GGA-PBEsol run on AgO (silver(I,III) oxide) (P42/mmc) finished: cell volume per atom = 14.2 A^3/atom; vs experimental value: AgO (C2/c): volume = 13.33 Å³/atom (diffraction)
GGA-PBE run on CaPbZrTiO6 (Pm), +2% biaxial strain in the (010) plane (remark: doubtful) finished: m_h* (harmonic average over directions) = 1.944 m0
GW (G0W0 from PBE) run on cubic diamond (carbon), under biaxial strain of -0.75% in the (111) plane finished: computed E_g (direct) = 7.190 eV; vs experimental value: unstrained C (diamond, Fd-3m): smallest direct gap = 7.4 eV (single crystal, 300 K, type IIa, optical)
PET-OMat-S (machine-learned potential) run on PbHg6S7 (R3m) (remark: without LO-TO splitting) finished: ω_max(Γ) = 262 cm-1
LDA run on InGaZnO4 (IGZO) (R3m) finished: cell volume per atom = 11.5 A^3/atom
GGA-PBEsol run on ordered NiGe0.25Si0.75 (Pm), under biaxial strain of +1.2% in the (001) plane finished: unit-cell edge length a = 5.245 angstrom, unit-cell parameter b = 3.406 angstrom, c = 5.513 angstrom, D_calc = 6.603 g/cm³, average distance from each atom to its closest neighbor = 2.290 angstrom, shortest Ni–neighbor distance in the first coordination shell = 2.269 angstrom
GGA-PBEsol run on Cs4S4Sn (P-43m), under biaxial strain of +2.4% in the (001) plane (remark: without LO-TO splitting) finished: ω_max(Γ) = 317 cm-1
PBE+D3(BJ) run on trigonal selenium, +2% axial strain in the [0001] direction finished: energy relative to the unstrained structure = 2.056 meV per atom, applied uniaxial stress (σ > 0 for tension) = 1.384 GPa
PBE+D3(BJ) run on LiInO2 (lithium indium oxide) (P4/nmm), under biaxial strain of -0.75% in the (001) plane (remark: doubtful) finished: average high-frequency dielectric constant = 4.617
GGA-PBEsol run on GeSe6SiSn (P2), under biaxial strain of +1.6% in the (100) plane (remark: doubtful: the gap is so narrow that the bands may be inverted) finished: electron effective mass m* = 0.08 m0
PW91 run on Ge2TaTi (Cmmm) (remark: doubtful: it includes the strain energy of another functional's geometry) finished: formation energy per atom = -0.26 eV atom⁻¹
GW (G0W0 from PBE) run on cubic KTO finished: computed bandgap energy = 3.42 eV; vs experimental value: band gap = 3.5 eV (perovskite)
GGA-PBE run on rutile nickel(II) fluoride (P42/mnm) (remark: not the ground state) finished: highest spin moment of any atom = 1.770 Bohr magnetons; vs experimental value: ordered moment = 2 μB (tetragonal, for Ni, 23 K)
GFN1-xTB (tight binding) run on SnSi3CGe3 (Pmm2), -3.6% biaxial strain in the (001) plane, other dimensions held finished: mean density of states in a window of roughly ±0.2 eV centred on E_F = 0.141 states/eV per atom, energy relative to the unstrained structure = 36.56 meV per atom, average in-plane normal stress (+ tensile, − compressive) = -8.733 GPa
PBE0 run on IO4Rb (F-43m), P = 6 GPa finished: computed bandgap energy = 4.19 eV
rev-vdW-DF2 run on GeO (germanium(II) oxide) (P4/nmm) finished: frequency of the lowest Γ-point optical mode (negative values denote imaginary frequencies) = 111.0 cm-1
LDA run on Be2CaN2 (P-3m1) (remark: doubtful: it includes the strain energy of another functional's geometry) finished: formation energy per atom = -1.36 eV atom⁻¹
PBEsol+SOC run on HfO2 (hafnia) (P42/nmc) finished: cell volume per atom = 10.9 A^3/atom; vs experimental value: HfO2 (P21/c): volume = 11.53 Å³/atom (diffraction)
GGA-PBE run on CdMgO6Sn2 (R3), P = 4 GPa finished: computed E_g (direct) = 1.835 eV
GGA-PBE run on CaCoNiP2 (I-4m2), +2.4% uniaxial strain along [001] finished: mean density of states in a window of roughly ±0.2 eV centred on E_F = 0.692 states/eV per atom, spin polarization near E_F = -34.13 %, highest spin moment of any atom = 0.645 Bohr magnetons
GGA-PBEsol run on BiLiO6Ti2 (R3), under biaxial strain of +1% in the (0001) plane (remark: doubtful) finished: electron effective mass m* = 0.90 m0
r²SCAN run on NaCa4AsO3 (P-6m2) finished: D_calc = 2.427 g/cm³, average distance from each atom to its closest neighbor = 2.361 angstrom, unit-cell edge length a = 7.406 angstrom, c = 4.411 angstrom, Na-site bond length averaged over the 12 nearest neighbours = 3.089 angstrom
revTPSS run on BiOSbZn (P4/nmm), P = 3 GPa finished: mean density of states in a window of roughly ±0.2 eV centred on E_F = 0.286 states/eV per atom
GGA-PBEsol run on Pb2ZrSnO6 (Amm2), -1% biaxial strain in the (001) plane finished: longest Sn–neighbour distance in the first coordination sphere = 2.148 angstrom, strain component in the direction normal to (001) = 1.016 %
HSE06 run on BiHf2NaO6 (P4mm) finished: computed E_g (direct) = 4.196 eV
MACE-MPA-0 (machine-learned potential) run on MoN2Ti (P-6m2) finished: c44 = 103.7 GPa, Hill-averaged Poisson ratio = 0.287, longitudinal sound velocity v_l (polycrystalline) = 7.791 km s⁻¹, polycrystalline transverse sound velocity = 4.261 km s⁻¹, elastic Debye temperature θ_D = 661.7 K
GGA-PBE run on BMn6P (C2) finished: net magnetization = 0.00 μB per atom
PBE+D3(BJ) run on ReS5Se3Ti3 (P3m1), lattice fixed to that of Mo3ReS5Se3 finished: mean density of states in a window of roughly ±0.4 eV centred on E_F = 0.544 states/eV per atom, spin polarization near E_F = 8.02 %, highest spin moment of any atom = 0.326 Bohr magnetons
r²SCAN run on CsF10Fe3 (Pma2) finished: net magnetization = 0.00 μB per atom
LDA run on N3NbTaTi (C2/c) finished: mean density of states in a window of roughly ±0.4 eV centred on E_F = 0.386 states/eV per atom, relative energy vs. Imm2 ordering = -6.240 meV per atom
PET-MAD-S 1.6 (machine-learned potential) run on Mo4N6WZr (P3m1) (remark: without LO-TO splitting) finished: ω_max(Γ) = 570 cm-1
PET-MAD-S 1.6 (machine-learned potential) run on F6Mg2NaRb (P4/mmm) finished: bulk modulus K = 79 GPa